r2SCAN+D3(BJ) predicts that a 2D sheet of rhombohedral dibismuth triselenide (R3̄m) (1-layer slab) has a mean distance to the nearest neighbour of 2.895 Å, a height between the outermost atoms of 7.005 Å and a lattice constant a of 4.130 Å. PBE predicts that a neutral niobium monovacancy in orthorhombic perovskite potassium metaniobate (30-atom supercell, elemental reference states) (remark: doubtful: it includes the strain energy of another functional's geometry) has a defect formation energy of 12.66 eV. PBEsol gives a neutral boron-on-copper antisite in chalcopyrite CuBS₂ (32-atom supercell, elemental reference states) a defect formation energy of 4.07 eV. r2SCAN gives a neutral O vacancy in K2MoO4 (Fd-3m) (28-atom cell, from the pure elements) a defect formation energy of 5.27 eV. PBE+D3(BJ) predicts that AgSbBr₄ (P2/m) has a volume of 30.1 Å³ per atom. PBEsol gives the (001) surface plane of Ta₂HfGe₆ (C222) (20.5 Å thick) a work function of 4.32 eV. PBEsol gives silicon at the aluminum position in B2 ruthenium monoaluminide (Pm3̄m) (1/16 substitution) a density of states within about 0.4 eV of the Fermi level of 0.725 states/eV per atom. r2SCAN predicts that tantalum at the molybdenum position (site 3 of 4) in ordered MoSe₀.₇₅Te₁.₂₅ (Pm) (1/8 substitution) has a density of states within about 0.4 eV of the Fermi level of 0.356 states/eV per atom. r2SCAN+rVV10 gives potassium at the barium position in ThCr2Si2-type Pd₂BaAs₂ (1/5 substitution) a density of states within about 0.4 eV of the Fermi level of 0.485 states/eV per atom. r2SCAN gives Pd₂LaAs₂ (Fmmm) a lattice constant a of 6.117 Å, a lattice constant b of 6.124 Å, a lattice constant c of 10.45 Å, a density of 8.511 g/cm³, a mean distance to the nearest neighbour of 2.688 Å and a mean distance from As to its 5 nearest neighbours of 2.545 Å. MACE-MPA-0 (machine-learned potential) predicts that the (010) surface plane of CoFeLi₂O₄ (C2/m) (5.6 Å thick) has a surface energy of 1.35 J/m². HSE06@PBE predicts that a 2D sheet of PtHfS₄ (P2/m) (1-layer slab) (remark: doubtful: the cell's symmetry or starting geometry may have kept it from a lower structure) has an ionization potential of 6.55 eV. r2SCAN predicts that a neutral gallium monovacancy (4-fold site) in Ga₇Pd₃ (Im3̄m) (40-atom simulation cell, Ga-rich chemical potentials) (remark: doubtful) has a defect formation energy of 1.30 eV. PBEsol gives the (001) surface plane of Bi₂Ca (Cmcm) (4.5 Å thick) a surface energy of 0.57 J/m². PBEsol gives ordered Na₀.₇₅Li₀.₂₅CuO (Imm2) (remark: doubtful: the cell and its end members may not have kept one structure) an energy of mixing from LiCuO and NaCuO in the I4/mmm structure of 31.33 meV/atom. r2SCAN+D3(BJ) predicts that a 2D sheet of yttrium monochloride (YCl) (R3̄m) (1-layer slab) has an energy of formation of -1.70 eV per atom. AM05 predicts that a neutral phosphorus monovacancy in SnLaLiP₂ (Pmmm) (30-atom supercell, elemental reference states) (remark: doubtful: it includes the strain energy of another functional's geometry) has a defect formation energy of 1.08 eV. PET-OMAD-S+D3(BJ) (machine-learned potential) gives a 2D sheet of ordered InSe₀.₅S₀.₅ (R3m) (1-layer slab) a cleavage energy of 0.48 J/m². MACE-MPA-0 (machine-learned potential) predicts that the (101̄0) surface plane of delta′-niobium(III) nitride (7.7 Å thick) has a surface energy of 1.74 J/m². PBEsol gives L10 NiFe (P4/mmm) a net moment of 1.61 μB per atom. As measured, Fe0.5Ni0.5 (alloy, Fm-3m) has a saturation moment per atom of 1.65 μB (magnetisation). RPBE predicts that a neutral arsenic-on-antimony antisite in GaIn₂As₂Sb (P3m1) (24-atom supercell, elemental reference states) has a defect formation energy of -0.39 eV. r2SCAN+rVV10 predicts that iron at the nickel position (site 2 of 2) in Ni₃CoSi₈ (P4/mmm) (1/12 substitution) (remark: doubtful: it includes the strain energy of another functional's geometry) has a substitution energy of -0.15 eV. PET-OMat-S (machine-learned potential) predicts that Zn substituting for Al in AlNbO4 (Pbcn) (1 in 8) has a substitution energy of 5.49 eV. PBEsol gives the (100) surface plane of Al₂CuCo (Pmn2₁) (4.1 Å thick) a work function of 4.64 eV. PBE predicts that the (101̄1) surface plane of In₂Na (P6/mmm) (5.5 Å thick) has a density of states within about 0.2 eV of the Fermi level of 0.722 states/eV per atom. PBE predicts that gallium at the silicon position (next to 4 Ge) in ordered Si₀.₅Ge₀.₅ (Pm) (1/16 substitution) has a substitution energy of 0.19 eV. PBEsol predicts that the (112̄0) surface plane of w-indium mononitride (7.2 Å thick) has an electron affinity of 4.91 eV. In experiments on InN (P63mc), the electron affinity is 5.7 eV. r2SCAN gives the (112̄0) surface plane of Y₃LaO₆ (P3m1) (3.7 Å thick) an electron affinity of 1.33 eV. rev-vdW-DF2 gives a 2D sheet of LiNH₂O₃ (P2₁/c) (2-layer slab) (remark: doubtful) a mean electron mass of 5.72 electron masses. PET-OMAD-S (machine-learned potential) gives Nb₂Ta₂HfC₅ (Imm2) an energy of formation of -0.75 eV per atom. r2SCAN predicts that the (110) surface of VCo2Sn (Fm-3m) (4.3 Å film) (remark: doubtful: it includes the strain energy of another functional's geometry) has a surface energy of 1.62 J/m². PBE+D3(BJ) predicts that a sheet of BiSbSeTe2 (R3m) (1 layer) has a cleavage energy of 0.44 J/m².